LiHgP (F-43m), biaxial ε∥ = +2%, (111) plane
functional: PBE+D3(BJ)
strain energy per atom: 5.474 meV per atom
mean in-plane stress σ∥ (positive = tensile): 2.275 GPa

CoCu4 (R-3m)
functional: MS2
remark: doubtful: it includes the strain energy of another functional's geometry
formation energy from the elements: 0.02 eV atom⁻¹

Pb2HgB2O6 (R-3m)
functional: r2SCAN
electron effective mass: 0.42 mₑ

Al3GaO6 (Cm), biaxial ε∥ = +1.5%, (010) plane
functional: HSE06@PBE
theoretical band gap Eg: 5.23 eV
experimental value: Al3GaO6 (alloy, R-3c): band gap = 7.88 eV (film, XPS energy-loss onset)